{"compound": "gamma-nickel(II) orthosilicate", "system": "spins ferromagnetic", "method": "PBE", "maximum local spin moment [μB]": 1.608, "observed": "Ni2SiO4 (Pnma): ordered moment 2.03 μB (for Ni, 2 K, neutron powder diffraction)"}